Calculated properties

[PET-OMat-S (machine-learned potential)] γ′-Co3Ti, under biaxial strain of -1% in the (110) plane: average volume per atom = 11.3 Å^3/atom [lab value: unstrained Co3Ti (Pm-3m): volume 11.38 Å³/atom (diffraction)]
[BLYP] Zr2MgN3Br in P4/mmm, tetragonal: electronic density of states near the Fermi level (within about 0.2 eV) = 0.199 states/eV per atom
[DFT-LDA] CoCu in P-6m2, -1.6% biaxial strain in the (11-20) plane: computed band-gap energy = 0.00 eV
[DFT (PBEsol)] SnTi3S8, ultrathin sheet: electron work function = 6.02 eV
[GFN1-xTB (tight binding)] Ti2VCN2 in C2, C2 order: Hill shear modulus = 121.0 GPa, aggregate Young's modulus Y (VRH) = 311.1 GPa, maximum zone-centre phonon frequency ω_max of the modelled cell = 632.7 cm-1, energy per atom referenced to the Immm atomic arrangement = 14.54 meV/atom, ν (Hill average) = 0.286, isotropic aggregate V_P = 8.247 km s⁻¹
[r2SCAN meta-GGA] ZrNiAl in P-62m: electronic density of states near the Fermi level (within about 0.2 eV) = 0.458 states/eV per atom
[GW (G₀W₀@PBE)] ordered Hf0.5Ti0.5O2 in I-4m2, tetragonal, under biaxial strain of +1.6% in the (001) plane: computed E_g^dir = 4.261 eV
[PET-OMAD-S+D3(BJ) (machine-learned potential)] Te-I (remark: doubtful; without LO-TO splitting): top zone-centre optical mode = 106 cm-1 [lab value: highest zone-centre phonon 141.1 cm⁻¹ (hexagonal (trigonal) tellurium, Raman)]
[r2SCAN meta-GGA] Cd2Hg2SeTe3 in R3m: average volume per atom = 33.8 Å^3/atom
[PBE+D3(BJ)] zinc-blende CdTe in F-43m, cubic: density = 5.756 g/cm^3, mean NN distance = 2.823 Å, cell parameter a = 6.518 Å, d_min(Cd–any atom) = 2.823 Å [lab value: density 5.86 g/cm³ (cubic), a = 6.483 Å (300 K)]
[DFT (PBE)] ReMgSrBaO6 in F-43m, cubic, -0.75% strain applied along the [001] axis: density = 6.712 g/cm^3, mean NN distance = 2.138 Å, shortest Mg–X distance (X in the first shell) = 2.072 Å, maximum distance from Mg to its first-shell neighbors = 2.101 Å, mean transverse normal strain = 0.226 %
[DFT (PBEsol)] ZrPbO3 in Pm-3m, cubic, same cell size and shape as PbTiO3: mean NN distance = 2.123 Å, average distance from the Zr site to its 6 nearest neighbors = 1.961 Å
[HSE06@PBE] PtHfSSe3, ultrathin sheet, +2% equibiaxial in-plane strain: computed band-gap energy = 1.36 eV
[DFT (PBEsol)] Al2PN in P-4m2, tetragonal: single-crystal elastic constant C44 = 80.38 GPa
[r2SCAN meta-GGA] PtWSe4 in P3m1, trigonal (remark: doubtful: it includes the strain energy of another functional's geometry): ΔH_f = -0.33 eV/atom
[SevenNet-l3i5 (machine-learned potential)] PtSn2S2Se4, ultrathin sheet, +3.2% equibiaxial in-plane strain: strain energy per atom = 14.88 meV/atom, average in-plane stress σ_2D (+ tensile, − compressive) = 1.679 N/m
[DFT (PBE)] ZrBaS2 in R-3m, rhombohedral, +1.5% strain applied along the [1-100] axis: average volume per atom = 23.6 Å^3/atom
[DFT (PBE)] ordered Sn1.5Ge0.5SiN4 in Pm, monoclinic, under biaxial strain of -0.8% in the (010) plane: average volume per atom = 13.9 Å^3/atom
[optB88-vdW] TiSbSe2Te2 in Pm, monoclinic (remark: doubtful: it relaxed to a cell whose proportions differ from the given one's by over 8%): electronic density of states near the Fermi level (within about 0.2 eV) = 0.437 states/eV per atom
[CHGNet 0.3.0 (machine-learned potential)] Cd2BaP2 in P-3m1, trigonal, same cell size and shape as BaCd2As2: Hill shear modulus = 6.45 GPa, aggregate Young's modulus Y (VRH) = 18.03 GPa, single-crystal elastic constant C11 = 37.41 GPa, single-crystal elastic constant C12 = 24.46 GPa, single-crystal elastic constant C13 = 25.35 GPa, single-crystal elastic constant C33 = 38.03 GPa
[revPBE] FeSi-type RuSi: Hill shear modulus = 100.1 GPa, aggregate Young's modulus Y (VRH) = 257.6 GPa, single-crystal elastic constant C11 = 288.8 GPa, single-crystal elastic constant C12 = 157.3 GPa, single-crystal elastic constant C44 = 132.7 GPa
[LAK] ordered Pt2Ge0.5Si0.5 in P-6, hexagonal (remark: doubtful: it includes the strain energy of another functional's geometry): ΔH_f = -0.47 eV/atom
[DFT-LDA] body-centered cubic Mo: single-crystal elastic constant C44 = 107.5 GPa, ν (Hill average) = 0.309, isotropic aggregate V_P = 6.628 km s⁻¹, S-wave velocity of the polycrystalline material = 3.482 km s⁻¹, Θ_D (elastic) = 468.9 K [lab value: C44 109.2 GPa (bcc, 298 K), Poisson's ratio 0.32 (bcc, 298 K), longitudinal speed of sound 6370 m/s, or 6.37 km/s (bcc, 298 K), transverse speed of sound 3.4 km/s (293 K), Debye temperature 375 K (average value)]
[EAM (force field)] Pd5CoFe2 in P4/mmm, tetragonal: bulk modulus B = 194 GPa